First-principles data

Formula; Symmetry; Case; Functional; Remark; Computed electronic band gap [eV]; experiment
ZnSiO3; #72; -; HSE06@PBE; -; 5.4; -
Ru2CoIrSi8; #160; 3 GPa; DFT (PBEsol); -; 0.0; -
SnPb4SSe4; I4mm; -; B3LYP; -; 0.9; -
WMoSe4; #164; -; HSE06@PBE; -; 1.3; Mo0.5W0.5Se2 (monolayer, P63/mmc): optical gap 1.65 eV (monolayer, 12 K, photoluminescence)
RhTe2; #205; -; HSE03; -; 0.0; band gap 0 eV (a metal, no gap)
W4S7Se; Pm; +0.5% uniaxial strain along [010]; DFT (r2SCAN); -; 1.0; -
Hf4ZrSe10; -; 2D sheet, in-plane strain: +2.4%, biaxial; DFT (r2SCAN); -; 1.2; -
Mg2AuAg; Fm-3m; +1.5% biaxial strain in the (111) plane; DFT (PBE); -; 0.0; -
ScAlN2; P3m1; on the lattice of GaAlN2; revPBE; -; 3.1; -
Hf2ZrTiSe8; P-3m1; +2.4% biaxial strain in the (0001) plane, other dimensions held; rev-vdW-DF2; doubtful: the gap is so narrow that the bands may be crossed or inverted; 0.1; -
GaAlN2; R3m; at 0.5 GPa; HSE06@PBE; -; 3.8; -
Ba2MnVO6; #123; -; DFT (r2SCAN); -; 0.0; -
KBiZr2O6; #38; 8 GPa; DFT (PBEsol); -; 3.5; -
LiCa4GaAs4; #8; under uniaxial strain of +2.4% in the [001] direction, other dimensions fixed; rSCAN; -; 0.5; -
TiO2; #62; -1.5% (001) biaxial strain; DFT (PBE); -; 3.1; unstrained TiO2 (I41/amd): band gap 3.4 eV
Mn6InSb; P-6m2; spins ferromagnetic; MS2; -; 0.0; -
h-BN; P63/mmc; +3% uniaxial strain along [0001]; hybrid DFT (HSE06); -; 5.0; unstrained BN (hexagonal (h-BN), P63/mmc): band gap 5.8 eV (reflection)
sulvanite Cu3NbS4; #215; -; hybrid DFT (HSE06); -; 2.7; -
SnHf3Ge4; #215; -; DFT (PBEsol); -; 0.0; -
LuF3; #164; -; HSE06@PBE; -; 10.0; -
ζ′-Au5Sn; -; +1.6% (10-10) biaxial strain; DFT (PBEsol); -; 0.0; unstrained Au5Sn (R32): band gap 0 eV (a metal, no gap)
InAlSb2; #8; -; DFT (PBE); -; 0.0; -
Mn2Fe2N; #65; ε_[001] = -2.25%, uniaxial; optB88-vdW; -; 0.0; -
InSb; #216; lattice parameters set to GaSb values; DFT (LDA); -; 0.9; unstrained InSb (zincblende, F-43m): band gap 0.17 eV (300 K)
Li2MgSb; #123; lattice parameters set to Li2MgBi values; DFT (r2SCAN); -; 0.0; -
zinc-blende GaAs; F-43m; -; DFT (LDA); -; 0.5; band gap 1.35 eV (cubic)
MgO; Fm-3m; +1.6% biaxial strain in the (111) plane; HSE06@PBE; -; 5.9; unstrained MgO (Fm-3m): band gap 7.83 eV
HfZr3O8; #111; -; PBE0@PBE; -; 6.9; -
RbKCa2F6; #225; -; DFT (PBEsol); -; 6.4; -
Ga3AlO6; #8; -; HSE06@PBE; -; 4.5; Al0.5Ga1.5O3 (alloy, monoclinic beta, C2/m): band gap 5.15 eV (film, XPS energy loss onset)
CdMgSSe; #156; +1.5% (11-20) biaxial strain; B3LYP; -; 2.4; -
SnSi3C2Ge2; #25; biaxially strained by +3% in the (001) plane, cell otherwise fixed; DFT (PBEsol); -; 0.0; -